First-principles data

PBEsol run on (0001) Sc2O3 surface in R-3c, 4.7 Å film finished: CBM depth below vacuum = 1.5 eV
MS2 run on (11-20) TiSiC2 surface in R3m, 9.5 Å film (remark: doubtful: it includes the strain energy of another functional's geometry) finished: surface energy per unit area = 2.1 J/m^2
PBE run on Li2SrHfGe2 in P-62m, neutral vacant strontium site, 36-atom cell finished: maximum atomic displacement in the host lattice = 0.256 Å
LDA run on (100) Al3P2As surface in Pmn21, 3.9 Å film finished: ionization energy = 6.1 eV
PBEsol run on MnCo4Ni3 in P-4m2, neutral vacant manganese site, 32-atom cell, from the pure elements finished: E_form = 2.0 eV
rSCAN run on (110) Na2BrF surface in P4/mmm, 11.2 Å film finished: ionization energy = 7.0 eV
PBEsol run on (10-10) Ge surface in P63/mmc, 10.3 Å film finished: calculated energy gap = 0.0 eV
HSE06 run on (11-20) Nb3VC2 surface in P3m1, 6.2 Å film (remark: doubtful: the step to a band edge, which was taken from another method's bands, may not hold here) finished: CBM depth below vacuum = 3.2 eV
r2SCAN run on CoNiSi4 in P4/mmm, platinum substitutional on nickel, 1 in 4 finished: electronic density of states near the Fermi level (within about 0.4 eV) = 0.178 states/eV per atom
LDA run on 4H-SnSe2, niobium substitutional on tin, under -3% of biaxial strain in the (0001) plane, 1 in 8 (remark: doubtful: the moment doesn't fit the electron count, so bands are partly filled on this k-mesh) finished: calculated E_gap (HOMO-LUMO) = 0.000 eV
r2SCAN+rVV10 run on ordered Mg0.5Cd0.5S0.5Se0.5 in P3m1, neutral vacant cadmium site, 36-atom cell (remark: doubtful: the moment doesn't fit the electron count, so bands are partly filled on this k-mesh) finished: net spin magnetisation per cell = 0.999 μB, maximum atom-resolved spin moment = 0.151 μB
PBEsol run on 2H-BaMnO3 in P63/mmc finished: maximum atom-resolved spin moment = 2.675 μB; vs experiment: ordered moment = 1.31 μB (for Mn, 1.7 K, neutron powder diffraction)
PBEsol run on InGaZnO4 in R3m, lithium substitutional on zinc, 1 in 4 finished: ΔE_sub = 0.9 eV
PBEsol run on (11-20) hexagonal WN surface in P-6m2, 10.0 Å film finished: electronic density of states near the Fermi level (within about 0.2 eV) = 0.485 states/eV per atom
r2SCAN run on (010) Cs3Rb3Cl3IBr2 surface in Cmm2, 8.7 Å film (remark: doubtful: it includes the strain energy of another functional's geometry) finished: surface energy per unit area = 0.2 J/m^2
PBEsol run on TiNbN2 in I41/amd, Ta substituting for Nb, 25% Ta finished: electronic density of states near the Fermi level (within about 0.4 eV) = 0.452 states/eV per atom
r2SCAN+SOC run on θ-TaN in P-6m2, (11-20) surface, 13.3 Å film finished: calculated energy gap = 0.0 eV; vs experiment: bulk TaN (ε, hexagonal B35): band gap = 0 eV (a metal, no gap)
PET-MAD-S 1.6 (machine-learned potential) run on ordered GaP0.25As0.5Sb0.25 in R3m finished: elastic stiffness coefficient c44 = 34.78 GPa
PBEsol run on PbZr3O4F6 in Fm-3m finished: electron band mass = 1.06 m_e
r2SCAN run on ordered Cd0.75Hg0.25S0.25Te0.5Se0.25 in Cm finished: volume per atom = 31 Å^3/atom
revPBE+D3(BJ) run on Bi3Te2Se in P3m1, neutral vacant bismuth site (site 2 of 6), 36-atom cell, from the pure elements finished: E_form = 2.0 eV
PBEsol run on TiO2(B) in C2/m finished: volume per atom = 12 Å^3/atom; vs experiment: TiO2 (P42/mnm): volume = 10.41 Å³/atom (diffraction)
PBEsol run on W3S5Te in Cm, 2D sheet, 2 layers (remark: doubtful) finished: CBM depth below vacuum = 3.5 eV
PBEsol run on (001) orthorhombic InS surface, 7.9 Å film finished: ionization energy = 5.6 eV